Crystal & Space group & System & Theory & Remark & top zone-centre optical mode [cm-1] & observed \\
\hline
ordered Si₁.₅Ge₀.₅Pd & F222 & - & PET-OMat-S (machine-learned potential) & doubtful: it relaxed to a cell whose proportions differ from the given one's by over 8%; without LO-TO splitting & 415 & - \\
RuNiCu2Al4 & Pmmm & - & PET-OMat-S (machine-learned potential) & without LO-TO splitting & 399 & - \\
CuSe (copper(II) selenide) & F4̄3m & - & r2SCAN meta-GGA & without LO-TO splitting & 208 & CuSe (hexagonal CuSe, P63/mmc): highest zone-centre phonon 262 cm⁻¹ (powder, micro-Raman spectroscopy) \\
MoW₂O₉ & Cmmm & - & PET-OMat-S (machine-learned potential) & without LO-TO splitting & 934 & - \\
BTiN2Cl & I-4m2 & - & GGA-PBEsol & without LO-TO splitting & 1549 & - \\
chalcopyrite silver gallium selenide & - & - & DFT-LDA & without LO-TO splitting & 248 & highest zone-centre phonon 254.8 cm⁻¹ (Raman scattering) \\
Ir₃Cr & Pm3̄m & - & GGA-PBEsol & without LO-TO splitting & 187 & - \\
SrLi₄S₂Br₂ & P4/mmm & - & GGA-PBE & without LO-TO splitting & 456 & - \\
Zr₅PbBa₄O₁₅ & Cmmm & - & MACE-MPA-0 (machine-learned potential) & without LO-TO splitting & 737 & - \\
ZnBa₃P₂O & P4/mmm & - & MACE-MPA-0 (machine-learned potential) & without LO-TO splitting & 438 & - \\
RuTi & P4/nmm & same cell size and shape as TiCu & GGA-PBEsol & without LO-TO splitting & 338 & - \\
GaAlSr & P6̄m2 & - & r2SCAN meta-GGA & without LO-TO splitting & 293 & - \\
ordered InP₀.₇₅As₀.₂₅ & Cm & - & GFN1-xTB (tight binding) & without LO-TO splitting & 341 & - \\
wurtzite indium arsenide & P6₃mc & -0.5% (112̄0) biaxial strain & GGA-PBEsol & without LO-TO splitting & 212 & InAs (P63mc): highest zone-centre phonon 217.2 cm⁻¹ (nanostructure, 78 K, Raman scattering) \\
PdCo₂Fe & P4mm & - & PET-OMat-S (machine-learned potential) & without LO-TO splitting & 245 & - \\
cubic Ag2O & Pn-3m & -0.5% biaxial strain in the (001) plane & PET-OMat-S (machine-learned potential) & without LO-TO splitting & 517 & unstrained Ag2O (Pn-3m): highest zone-centre phonon 540 cm⁻¹ (powder, 300 K, far-infrared absorption) \\